Calculated properties

CuFePt2F12 (P-1), -1.5% uniaxial strain along [100]
functional: AM05
calculated VBM–CBM gap: 0.00 eV

Y₂Sc₂InGa₂N₇ (Imm2)
functional: DFT-r2SCAN
unit cell dimension a: 3.208 angstrom
lattice parameter b: 4.692 angstrom
lattice constant c: 22.32 angstrom
density: 6.127 g cm⁻³
mean nearest-neighbour distance: 2.206 angstrom

Hf₂Zr₃Ti₃N₈ (P2/m)
functional: vdW-DF-cx
density of states N(E) averaged over approximately EF ± 0.4 eV: 0.361 states/eV per atom

YPdGaO₄ (I4mm)
functional: DFT-r2SCAN
calculated VBM–CBM gap: 0.00 eV

Cs₂NaCoF₆ (R3̄m), +0.5% isotropic strain within the (0001) plane
functional: PBE0
calculated VBM–CBM gap: 4.68 eV

Li₂CuAs (Fm3̄m), with the lattice vectors of Li₂CuSb
functional: DFT-PBE
density of states N(E) averaged over approximately EF ± 0.2 eV: 0.346 states/eV per atom
mean Fermi speed: 5.106 10⁵ m/s

CrSn₂ (P6₄22)
functional: PW91
remark: not the ground state
magnetic moment: 1.00 μ_B/atom

Mn₂SeTe (P6̄m2)
functional: MACE-MPA-0 (machine-learned potential)
bulk modulus K: 45 GPa

TaNbCo₆ (P4/mmm), +2.4% isotropic strain within the (100) plane
functional: DFT-r2SCAN
density of states N(E) averaged over approximately EF ± 0.2 eV: 0.796 states/eV per atom
ΔE vs. the undeformed cell: 16.48 meV/atom
average of the two in-plane principal stresses (tension taken as positive): 9.222 GPa

NaGdSi₂O₆ (P1̄)
functional: PBE+U
unit cell dimension a: 5.572 angstrom
lattice parameter b: 9.526 angstrom
lattice constant c: 9.864 angstrom

Ga3Al5N8 (P3m1), P3m1 order with 38% unlike pairs
functional: HSE06@PBE
calculated VBM–CBM gap: 4.38 eV

hexagonal lanthanum oxide (P3̄m1), [11̄00]–[112̄0] shear strain: +6.75%
functional: PET-OMAD-S (machine-learned potential)
min. optical phonon freq. at Γ (imag. as negative): 82.34 cm^-1

wurtzite cadmium telluride (P6₃mc), +1.6% isotropic strain within the (0001) plane
functional: DFT-PBEsol
calculated Eg (direct): 0.653 eV
experiment: CdTe (P63mc): band gap 1.47 eV (film, UV-Vis absorption)

C15 ZrV2 (Fd-3m), -1.2% biaxial strain in the (001) plane
functional: LAK
density of states N(E) averaged over approximately EF ± 0.2 eV: 2.186 states/eV per atom

Cd₃Zn₃STe₅ (P3m1)
functional: DFT-r2SCAN
V/N: 30.2 Å3/atom

NbSeI₂, sheet, -2.4% in-plane biaxial strain
functional: DFT-PBEsol
calculated Eg (direct): 0.345 eV

CoPtNi (P3m1), +1.5% uniaxial deformation along [112̄0], cell otherwise fixed
functional: DFT-PBEsol
density of states N(E) averaged over approximately EF ± 0.2 eV: 1.190 states/eV per atom
mean Fermi speed: 3.223 10⁵ m/s
electron spin polarization in an energy window around EF: -70.38 %
maximum atom-resolved spin moment: 1.814 μB
ΔE vs. the undeformed cell: 3.615 meV/atom
σ (uniaxial, tension positive): 6.143 GPa

InGa₅P₆ (R3)
functional: GFN1-xTB (tight binding)
V/N: 22.9 Å3/atom

Ga8SeS7 (P3m1), at 0.5 GPa
functional: PBE+D3(BJ)
relative volume change: -1.545 %

SrZrZn₄Sb₄ (P2/m)
functional: DFT-PBEsol
E_f: -0.23 eV per atom

K2SnBr3I3 (Fmm2)
functional: DFT-PBE
remark: doubtful
direction-averaged hole mass mh (harmonic mean): 0.834 m0

In2GaAlP2As2 (Pm), Pm order with 46% unlike pairs
functional: DFT-r2SCAN
calculated VBM–CBM gap: 0.75 eV

CsSb2Se6 (Fd-3m)
functional: SevenNet-0 (machine-learned potential)
GH: 2.45 GPa
VRH Young's modulus: 7.18 GPa
second-order elastic constant C11: 40.62 GPa
second-order elastic constant C12: 34.50 GPa
second-order elastic constant C44: 2.11 GPa

CsLiClBr (R3m)
functional: WC
remark: without LO-TO splitting
highest phonon wavenumber at q = 0 (without LO–TO splitting): 269 cm^-1

GaAl2BN4 (Pmm2), at 8 GPa
functional: rev-vdW-DF2
first-shell B bond distance (max.): 1.465 angstrom
relative volume change: -15.65 %

La₅Sb₃ (P6₃/mcm)
functional: DFT-PBE
remark: doubtful
density of states N(E) averaged over approximately EF ± 0.4 eV: 1.079 states/eV per atom

InAlNAs (R3m), on the lattice of InGaNAs
functional: MS2
calculated VBM–CBM gap: 0.00 eV

Mo₇W (Im3̄m), uniaxial strain ε = -3% along [001]
functional: DFT-PBEsol
V/N: 15.2 Å3/atom

perovskite gadolinium scandate, -1.5% isotropic strain within the (001) plane
functional: SevenNet-0 (machine-learned potential)
ΔE vs. the undeformed cell: 4.901 meV/atom
average of the two in-plane principal stresses (tension taken as positive): -4.149 GPa

chalcopyrite zinc germanium phosphide (I4̄2d)
functional: DFT-PBE
direction-averaged hole mass mh (harmonic mean): 0.177 m0
GH: 48.91 GPa
VRH Young's modulus: 120.3 GPa
second-order elastic constant C11: 119.8 GPa
second-order elastic constant C12: 50.71 GPa
experiment: hole mass 0.5 m_e (260 to 430 K, transport)

YSc₄GaN₆ (Cm)
functional: DFT-r2SCAN
V/N: 11.8 Å3/atom

SrCd2Ag (P4/mmm)
functional: PET-OMat-S (machine-learned potential)
min. optical phonon freq. at Γ (imag. as negative): 64.49 cm^-1